Task: estimate the DFT-LDA result for the (100) surface of Ga2AlAs3 (space group I-4m2) (8.1 Å film).
Answer: surface formation energy 0.85 J m-2

Task: estimate the HSE03 result for a freestanding sheet of ordered In₀.₅Ga₀.₅Se (space group P3̄m1, No. 164) (layer count 1).
Answer: calculated minimum direct energy gap 2.341 eV

Q: What does GGA-PBE give for RuPd₂NiGe₂ (space group P4/nmm, No. 129)?
A: The mean atomic volume is 14.9 Å^3/atom.

Q: What does GGA-PBE give for ordered SrZr₀.₅Ti₀.₅O₃(100) (space group I4/m, No. 87) (11.4-Å-thick slab)?
A: The electron affinity (EA) is 3.10 eV.

Q: What does MS2 give for a freestanding sheet of TaWS₄ (space group Cm, No. 8) (2 layers thick)?
A: The vacuum work function is 6.01 eV.

Task: estimate the r2SCAN meta-GGA result for RbBS₃ (space group P2₁/c, No. 14).
Answer: directional harmonic mean hole mass ⟨1/mh*⟩⁻¹ 1.634 m_0

Task: estimate the GGA-PBE result for a (111)-oriented slab of Fe₃Ga (thickness ~8 Å, Ni replacing the outermost Fe atoms).
Answer: density of states within about 0.2 eV of the Fermi energy 0.743 states/eV per atom, near-EF spin polarization -53.96 % and max. atomic spin moment ms 2.473 Bohr magnetons

Q: What does rev-vdW-DF2 give for gamma-Y₂Si₂O₇(010) (16.2-Å-thick slab)?
A: The E_vac − E_VBM is 6.79 eV.

Q: What does GGA-PBEsol give for a neutral nickel-site vacancy (V_Ni) (site 2 of 2) in CoNi₃Si₈ (space group Pmmm, No. 47) (24-atom cell, μi = μi(pure element))?
A: The formation energy is 2.60 eV.

Q: What does MACE-MPA-0 (machine-learned potential) give for TiSiC₂ (space group P3m1, No. 156)?
A: The E_form is -0.13 eV atom⁻¹.

Task: estimate the r2SCAN+D3(BJ) result for a freestanding sheet of WSSe (space group Cm, No. 8) (2 layers thick).
Answer: mean nearest-neighbor separation 2.451 Å, distance between the outermost atomic planes 9.872 Å and mean spacing of neighbouring layers 6.418 Å

Q: What does r2SCAN+rVV10 give for NbAl(010) (space group Cmmm, No. 65) (6.4-Å-thick slab)?
A: The calculated energy gap is 0.00 eV.

Q: What does DFT-LDA give for a freestanding sheet of ordered SnS₁.₅Se₀.₅ (space group C2/m, No. 12) (layer count 1)?
A: The cleavage energy is 0.21 J m-2.

Task: estimate the HSE06@PBE result for hexagonal GaP.
Answer: calculated energy gap 2.16 eV
Experimentally, GaP (P63mc) has a band gap of 2.19 eV (nanostructure, film, 10 K, photoluminescence excitation).

Q: What does PBEsol+U give for a (111) slab of cuprite (Cu₂O) (4.9-Å-thick slab) (remark: doubtful: it includes the strain energy of another functional's geometry)?
A: The surface formation energy is 0.91 J m-2.

Task: estimate the rVV10+SOC result for ordered PbSe₀.₂₅S₀.₇₅ (space group Pm3̄m, No. 221).
Answer: G_VRH 27.83 GPa, E_VRH 71.00 GPa, alloy formation enthalpy from the Fm3̄m parent compounds PbSe and PbS 9.523 meV/atom, isotropic Poisson ratio (VRH) 0.276, isotropic aggregate VP 3.477 km s⁻¹ and speed of sound (shear waves, polycrystal) 1.935 km s⁻¹

Q: What does PET-OMat-S (machine-learned potential) give for ordered Hf₀.₅Ti₀.₅MoO₄ (space group Pmmm, No. 47)?
A: The highest Gamma-point phonon wavenumber of the calculated cell is 788.5 cm^-1.

Task: estimate the PW91 result for NiSi(001) (space group Pmmn, No. 59) (9.4-Å-thick slab).
Answer: density of states within about 0.2 eV of the Fermi energy 0.303 states/eV per atom

Task: estimate the GGA-PBE result for Li₃CoN₂ (space group C2/c, No. 15).
Answer: density of states within about 0.4 eV of the Fermi energy 0.384 states/eV per atom, near-EF spin polarization 5.91 % and max. atomic spin moment ms 0.208 Bohr magnetons

Q: What does GGA-PBE give for a gallium dopant on a silicon site (Ga_Si) in wurtzite Si₀.₅Ge₀.₅ (Ga doping level: 25%)?
A: The calculated occupied-unoccupied gap is 0.000 eV.

Task: estimate the PBE+D3(BJ) result for a freestanding sheet of 3R-WS₂ (layer count 1).
Answer: cleavage energy 0.55 J m-2

Task: estimate the SCAN result for TaW₂MoN₄ (space group Amm2, No. 38).
Answer: density of states within about 0.4 eV of the Fermi energy 0.409 states/eV per atom

Task: estimate the revPBE result for Mo₂Re(001) (space group Fmmm, No. 69) (19.9-Å-thick slab).
Answer: density of states within about 0.2 eV of the Fermi energy 0.997 states/eV per atom

Q: What does GGA-PBEsol give for the (010) surface of In2AlN3 (space group Imm2) (10.2 Å film)?
A: The electron affinity (EA) is 4.48 eV.

Q: What does GGA-PBE give for MnFe₆ (space group C2/m, No. 12) (remark: doubtful)?
A: The length of lattice vector a is 10.94 Å, the unit-cell edge length b is 2.470 Å, the lattice parameter c is 6.089 Å, the density ρ is 8.505 g/cm3, the mean nearest-neighbor separation is 2.424 Å and the angle between the a and c axes of the conventional cell is 112.3 degrees.

Task: estimate the HSE06@PBE result for diamond cubic Si(311) (9.8 Å layer with hydrogen surface passivation).
Answer: calculated minimum direct energy gap 2.183 eV
Experimentally, bulk Si (Fd-3m) has a smallest direct gap of 3.4 eV (298 K, at Γ).

Task: estimate the PET-MAD-S 1.6 (machine-learned potential) result for beta-tin-type InSb (space group I-4m2).
Answer: mean atomic volume 27.5 Å^3/atom
As measured, InSb (F-43m) has a volume of 33.98 Å³/atom (diffraction).

Q: What does PET-OMat-S (machine-learned potential) give for CsKNaAlH₆ (space group F4̄3m, No. 216)?
A: The mean atomic volume is 14.9 Å^3/atom.

Q: What does GGA-PBEsol give for zinc substituting for boron (site 4 of 6) in B2NP (space group Cm, no. 8) (doped with 5.56% zinc)?
A: The calculated occupied-unoccupied gap is 0.000 eV.

Q: What does GGA-PBEsol give for NbReGe₄ (space group C2/m, No. 12)?
A: The E_form is -0.21 eV atom⁻¹.

Task: estimate the PBE+D3(BJ) result for a neutral oxygen-site vacancy (V_O) (site 3 of 3) in ordered Mg₀.₇₅Zn₀.₂₅O (space group P4/mmm, No. 123) (biaxial ε∥ = +1.6% on (001), 32 atoms/cell).
Answer: calculated largest energy gap near the Fermi level 1.963 eV and calculated occupied-unoccupied gap 1.963 eV

Task: estimate the HSEsol result for ordered Hf₀.₅Ti₀.₅O₂(010) (space group P2₁/m, No. 11) (7.3-Å-thick slab) (remark: doubtful: the cells may differ in a second way, such as a distortion that only some of them made, so their differences needn't come from the stated change).
Answer: E_vac − E_VBM 8.52 eV